Computed values

CoZnO2 (P3m1) (spins ferromagnetic) was studied in PBE+U, where its highest spin moment of any atom equals 2.615 Bohr magnetons.
A two-dimensional structure of MoTaSe4 was studied in PBE, where its nearest-neighbor distance averaged over all atoms equals 2.579 Å, its vertical height h between the lowest and highest atoms equals 3.400 Å, its a-axis lattice constant equals 3.397 Å, its b equals 5.877 Å and its mean distance between the molybdenum site and the 6 closest atoms equals 2.574 Å.
ordered AgTa0.5Nb0.5O3 (R3) (+1% isotropic strain within the (0001) plane) was studied in rev-vdW-DF2, where its strain energy Es equals 1.804 meV/atom and its average in-plane normal stress (+ tensile, − compressive) equals 2.321 GPa.
Within r2SCAN, MnAl2O4 spinel (-1.6% isotropic strain within the (001) plane) is found to have a calculated density of 4.239 g/cm3, a nearest-neighbor distance averaged over all atoms of 1.918 Å, a min. Al–1NN distance of 1.905 Å, a largest Al–ligand distance in the first coordination shell of 1.935 Å and a lattice strain perpendicular to the (001) planes of 1.911 %. In experiments on unstrained MnAl2O4 (galaxite, Fd-3m), the density is 4.03 g/cm³.
BiRuO3 (R3c) (under uniaxial strain of -1.5% in the [0001] direction) was studied in MACE-MPA-0 (machine-learned potential), where its volume per atom equals 12.7 Å³/atom.
GaBNP (P3m1) was studied in PBE, where its calculated density equals 4.332 g/cm3, its nearest-neighbor distance averaged over all atoms equals 1.786 Å, its a-axis lattice constant equals 3.209 Å, its c lattice constant equals 5.394 Å and its mean distance between the gallium site and the 3 closest atoms equals 1.984 Å.
spinel ZnMn2O4 (under uniaxial strain of -2.4% in the [001] direction) was studied in PBEsol (remark: not the ground state), where its a-axis lattice constant equals 5.734 Å, its c lattice constant equals 9.069 Å, its calculated density equals 5.330 g/cm3, its nearest-neighbor distance averaged over all atoms equals 1.931 Å, its min. O–1NN distance equals 1.925 Å and its largest O–ligand distance in the first coordination shell equals 1.966 Å. Experiment gives unstrained ZnMn2O4 (hetaerolite, I41/amd) a = 5.72, c = 9.24 Å and a density of 5.23 g/cm³ (calculated from X-ray cell).
ScLuAl2O6 (P-3m1) was studied in MACE-MPA-0 (machine-learned potential), where its volume per atom equals 11.0 Å³/atom.
Within PBE, PbAl2SnO6 (P4/mmm) (at the lattice parameters of PbTi2SnO6) is found to have an electronic DOS in a window of about ±0.2 eV centered on the Fermi energy of 0.342 states/eV per atom.
MoCrS2Se2 (P3m1) was studied in LDA (remark: doubtful: the gap is so narrow that the bands may be crossed or inverted), where its theoretical smallest valence-to-conduction band gap at the same k-point equals 0.682 eV.
Within PBE, Cu3HgC (Pm-3m) ((001) biaxial strain, ε∥ = +2.4%, ε⊥ = 0) (remark: without LO-TO splitting) is found to have a highest Γ-point phonon frequency of 547 1/cm.
LaHg2 (P6/mmm) (at the lattice parameters of LaGa2) was studied in PBEsol (remark: doubtful; without LO-TO splitting), where its highest Γ-point phonon frequency equals 252 1/cm.
Within PBE+U, NaCoMnO4 (Pmmn) is found to have an a-axis lattice constant of 5.728 Å, a b of 11.46 Å and a c lattice constant of 4.923 Å.
Within SCAN, TiNbCN (R3m) is found to have a volume per atom of 10.4 Å³/atom.
Within rev-vdW-DF2, Sn8C7Ge (P3m1) is found to have a volume per atom of 17.6 Å³/atom.
Within HSE06, ordered W0.5Mo0.5O3 (P21/m) is found to have a theoretical smallest valence-to-conduction band gap at the same k-point of 3.241 eV.
Within PBEsol, TiSiO4 (P2) (+3% biaxial strain in the (100) plane, other dimensions held) is found to have a nearest-neighbor distance averaged over all atoms of 1.679 Å, a min. O–1NN distance of 1.626 Å and a largest O–ligand distance in the first coordination shell of 1.817 Å.
A sheet of Ti3Se5S (+1% biaxial strain in its plane) was studied in GFN1-xTB (tight binding) (remark: doubtful: so small a gap may close between the k-points), where its theoretical bandgap equals 0.04 eV.
Within PET-OMAD-S+D3(BJ) (machine-learned potential), ordered AlP0.4As0.4Sb0.2 (I-4m2) is found to have a volume per atom of 22.3 Å³/atom.
TiGeSi2O8 (Imm2) was studied in r2SCAN, where its harmonic average of the effective mass of holes over crystal directions equals 1.443 m₀.
CaPbZr2O6 (P4/mmm) was studied in PBE, where its lowest zone-center optical phonon frequency (negative if imaginary) equals -152.8 1/cm.
Within PET-MAD-S 1.6 (machine-learned potential), ordered In0.25Ga0.5Al0.25Sb (R3m) is found to have a Hill shear modulus of 25.34 GPa, a VRH-averaged elastic modulus E of 64.38 GPa, a C11 of 84.18 GPa, a C12 of 29.46 GPa, a C13 of 24.99 GPa and a C33 of 93.69 GPa.
Within PBE, CsLaS2 (R-3m) ([0001]–[1-100] shear strain: +1.5%) is found to have a strain energy Es of 0.430 meV/atom and a τ_shear of 0.282 GPa.
NaO4I (F-43m) was studied in PBE, where its formation energy from the elements equals -0.26 eV atom⁻¹. In experiments on NaO4I (I41/a), the formation enthalpy is -429.3 kJ/mol (298.15 K).
BeGeF4 (Pnma) was studied in rev-vdW-DF2, where its volume per atom equals 13.5 Å³/atom.
Within PW91, Ti2VCN2 (C2/m) is found to have an electronic DOS in a window of about ±0.4 eV centered on the Fermi energy of 0.438 states/eV per atom.
Within PBE, HfTaO4 (P21/c) (remark: doubtful) is found to have an electronic DOS in a window of about ±0.4 eV centered on the Fermi energy of 0.468 states/eV per atom.
CoNiGeSi (P21) (-2% isotropic strain within the (001) plane) was studied in PET-MAD-S 1.6 (machine-learned potential), where its strain energy Es equals 6.452 meV/atom and its average in-plane normal stress (+ tensile, − compressive) equals -4.504 GPa.
Within LDA, ordered Sc0.625Al0.375N (P3m1) (remark: doubtful: it includes the strain energy of another functional's geometry) is found to have a formation energy from the elements of -1.87 eV atom⁻¹.
Within rSCAN, ordered Hg0.5Zn0.5S0.5Se0.5 (R3m) (remark: doubtful: it includes the strain energy of another functional's geometry) is found to have a formation energy from the elements of -0.57 eV atom⁻¹.
Within PBE+D3(BJ), Sb4As3I3 (Cm) (under uniaxial strain of +1.5% in the [001] direction) is found to have an electronic DOS in a window of about ±0.2 eV centered on the Fermi energy of 0.165 states/eV per atom, a strain energy Es of 0.731 meV/atom and a σ (uniaxial, tension positive) of 0.488 GPa.
Se (P3121) (+2.4% isotropic strain within the (0001) plane) was studied in PBE+D3(BJ) (remark: without LO-TO splitting), where its highest Γ-point phonon frequency equals 208 1/cm. Experimentally, unstrained Se (chain-structured selenium, P3121) has a highest zone-centre phonon of 236 cm⁻¹ (powder, Raman spectroscopy).